formula	space group	system	theory	result	experiment
CsAgCl2	Cmcm	-	r²SCAN	energy of formation -1.46 eV/atom	-
monoclinic MoNaCsO$_{4}$	Cc, No. 9	-	r2SCANh	net moment 0.00 μB/atom	-
cubic RhMoTa$_{2}$	Fm$\bar{3}$m, No. 225	-	r²SCAN	energy of formation -0.34 eV/atom	-
orthorhombic NaOH	-	-	G0W0 with the Bethe-Salpeter equation (from r2SCAN)	calculated optical gap by G0W0 and the Bethe-Salpeter equation 5.56 eV; energy of the lowest direct exciton by G0W0 and the Bethe-Salpeter equation 5.56 eV; calculated binding energy of the exciton that the optical gap counts 1.22 eV	-
monoclinic Si$_{4}$O$_{9}$H$_{2}$	P2$_{1}$, No. 4	-	r2SCAN+rVV10	net moment 0.00 μB/atom	-
orthorhombic Pt$_{2}$YSi	Cmcm, No. 63	-	r²SCAN	bulk modulus 166 GPa	-
monoclinic VO	Cm, No. 8	-	r2SCAN+U	magnetisation 0.00 T; lead of parallel spins over the best other order -438 meV per magnetic atom	-
1T-Sc$_{2}$CCl$_{2}$	-	-	diffusion Monte Carlo on cohesion (with LDA's fixed nodes, against r2SCAN+rVV10)	correction by diffusion Monte Carlo to the cohesive energy -0.21 eV per atom	-
Ra2AcSbO6	R-3	-	r²SCAN	volume 17.3 Å³/atom	-
orthorhombic AlOF	Pnma, No. 62	-	HSE	calculated least direct gap 7.28 eV	-
cubic Ga$_{2}$CaO$_{4}$	Fd$\bar{3}$m, No. 227	-	r2SCAN+rVV10	calculated band gap 3.47 eV	-
tetragonal FeMgGe	P4/nmm, No. 129	-	r²SCAN	energy of formation -0.17 eV/atom	-
monoclinic InCo$_{2}$LuO$_{6}$	P2$_{1}$/m, No. 11	no spin	r²SCAN	energy of formation -2.04 eV/atom	-
trigonal Al$_{3}$Cu$_{2}$Co$_{4}$Hf$_{3}$	P3m1, No. 156	-	r²SCAN	net moment 0.12 μB/atom	-
CsHg(PO4)Xe	C2	-	r2SCAN+rVV10	density 4.99 g/cm³; cohesive energy 3.67 eV/atom	-
half-Heusler MgLiAs	-	-	r2SCAN+rVV10	density 3.03 g/cm³; energy above competing phases -90 meV/atom; cohesive energy 3.05 eV/atom	-
trigonal Cu$_{3}$LuSe$_{3}$	P$\bar{3}$1m, No. 162	-	r²SCAN	density 7.45 g/cm³; energy above competing phases 30 meV/atom; cohesive energy 4.19 eV/atom	Cu3LuSe3 (trigonal, Cu2Gd2/3Se2 type): density = 7.33 g/cm³ (X-ray)
orthorhombic MgNaP	Pnma, No. 62	gap: HSE06, wavelength: 400, thickness: 500	r2SCAN with independent particles and HSE06's gap, where absorption reaches 1 per μm	photon energy at which absorption reaches 1 per μm 2.61 eV	-
SbSBrCl6	P-1	-	r2SCAN+D4	calculated band gap 1.94 eV	-
Pb2ZrSnO6	R3m	-	r2SCANh	net moment 0.00 μB/atom	-
loellingite FeAs$_{2}$	-	-	r2SCAN+rVV10	volume 14.9 Å³/atom	volume = 15.19 Å³/atom (diffraction)
Ca2SiSe4	Pnma	-	r²SCAN	net moment 0.00 μB/atom	-
Th2MnSi3	P6/mmm	-	r²SCAN	shear modulus 78 GPa; Young's modulus 190 GPa	-
tetragonal Sn$_{2}$In$_{2}$LiNa	P$\bar{4}$m2, No. 115	-	r²SCAN	density 5.12 g/cm³; cohesive energy 2.59 eV/atom; states at Fermi level 0.031 per eV per atom	-
tetragonal Mn$_{2}$CsAsPo	I4mm, No. 107	-	r²SCAN	net moment 0.00 μB/atom	-
Ca8Ni	Fm-3m	-	GGA-PBE	density 1.83 g/cm³; energy above competing phases -5 meV/atom; cohesive energy 2.27 eV/atom; states at Fermi level 0.99 per eV per atom	-
orthorhombic Cu$_{2}$K$_{3}$O$_{4}$	Cmcm, No. 63	-	r²SCAN	volume 16.4 Å³/atom	-
monoclinic SrO	Cm, No. 8	-	G₀W₀@r2SCAN	calculated excess of the least direct gap over the band gap by G0W0, before the exciton 0.14 eV	-
trigonal Ag$_{3}$CsSe$_{2}$	P$\bar{3}$m1, No. 164	-	HSE	energy of formation -0.56 eV/atom	-
tetragonal Ga$_{2}$ZnSiSb$_{4}$	P$\bar{4}$2m, No. 111	-	HSE06+D3	calculated least direct gap 0.60 eV; density 5.54 g/cm³; energy above competing phases 50 meV/atom	-
tetragonal VCoO$_{4}$	I4$_{1}$md, No. 109	-	r2SCAN+U	density 5.22 g/cm³; energy above competing phases 76 meV/atom	-
cubic SrS	Pm$\bar{3}$m, No. 221	-	r²SCAN	volume 24.4 Å³/atom	SrS (Fm-3m): volume = 27.14 Å³/atom (diffraction)